1. platinum beryllium boride (Pt2BeB2) [I4/mmm], (103) surface: DFT-PBE work function 4.76 eV
2. intermetallic Pr2Ni2In [P4/mbm], (201) surface, nonmagnetic calculation: DFT-r2SCAN surface energy 1.00 J/m²
3. LaNi2B2C [I4/mmm], (110) surface, nonmagnetic calculation: DFT-r2SCAN surface energy 1.56 J/m²
4. LiSr3SbO6 [R-3c]: a hybrid's calculation of manganese's light (HSE06 ΔSCF on r²SCAN+U's structure, scaled to measurement) energy of Mn⁴⁺'s ²E line 1.81 eV
5. intermetallic UPb3 [Pm-3m]: DFT-r2SCAN density 12.44 g/cm³, energy above competing phases -26 meV/atom, cohesive energy 3.62 eV/atom, states at Fermi level 0.62 per eV per atom; vs experimental value: density = 12.93 g/cm³ (L12, X-ray density, X-ray powder diffraction)
6. GaN doped to 10^15.3 cm⁻³ with magnesium, grown at 1250 °C in 10^−2 bar of hydrogen with the anion chemical potential a fraction 0.9 of the way from the anion-poor to the anion-rich limit, and subsequently annealed at 800 °C: VASP (PBEsol) (remark: hydrogen from H2 or its compound with the anion, whichever gives it the lower chemical potential) acceptor level 0.218 eV
7. CoBe3Al2 [R-3m]: DFT-r2SCAN formation energy -0.29 eV per atom
8. lanthanum ruthenium phosphide (LaRuP) [P4/nmm]: r²SCAN+rVV10 formation energy -1.10 eV per atom
9. SrAgSF [P4/nmm]: GW (G0W0@r²SCAN) calculated band gap 2.66 eV
10. intermetallic BaAuSn [Imm2]: DFT-r2SCAN magnetic moment 0.00 μB per atom
11. gallium rhodium chloride (GaRhCl6) [R-3], nonmagnetic calculation: DFT-r2SCAN formation energy -0.94 eV per atom
12. three-coordinated O vacancy next to the Al dopant in ZrO2 (Δμ(O) = −4 eV): VASP (PBEsol, Makov-Payne) depth of the first electron 0.381 eV, optical depth of the first electron 1.24 eV, correlation energy U 0.239 eV, binding energy 1.13 eV
13. Na7B3N3Cl7 [Pmm2]: DFT-r2SCAN volume 19.1 Å³ per atom
14. copper tantalum telluride (CuTaTe2) [P21/m]: r²SCAN+rVV10 magnetic moment 0.00 μB per atom
15. orthorhombic TiNiSi [Pnma], interstitial O: DFT-r2SCAN binding energy of one added O atom 1.92 eV, volume that one added O atom takes up 8.5 Å³, change of the cell's net moment with one O atom added 0.00 μB
16. intermetallic CaNi3Cu2 [P6/mmm]: DFT-r2SCAN formation energy -0.09 eV per atom
17. aluminum fluoride (AlF3) [Pm-3m], (111) surface: r²SCAN+rVV10 surface energy 1.25 J/m²
18. TiCuHg2 [I-4m2]: DFT-r2SCAN largest atomic moment 0.89 μB, magnetisation 0.00 T, size of the spin polarisation at Fermi level 0.0 %, lead of parallel spins over the best other order -56 meV per magnetic atom
19. CsCl-type ScAu, (100) surface: DFT-r2SCAN surface energy 1.59 J/m²
20. thallium protactinium sulfide (Tl3PaS4) [I-43m]: r²SCAN+rVV10 magnetic moment 0.00 μB per atom
21. YbUO4 [R-3m]: r²SCAN+rVV10 formation energy -3.69 eV per atom
22. ThCr2Si2-type BaPd2As2 [I4/mmm]: r²SCAN+rVV10 formation energy -0.84 eV per atom
23. MgCdSiSe4 [I-4]: DD-RSH-CAM with spin-orbit coupling calculated band gap 3.30 eV
24. three-coordinated O vacancy next to the Sn dopant in HfO2 (Δμ(O) = −2 eV): our DFT code (r²SCAN, Freysoldt) relaxation energy of the first electron 1.53 eV, optical depth of the first electron 3.59 eV, binding energy 0.379 eV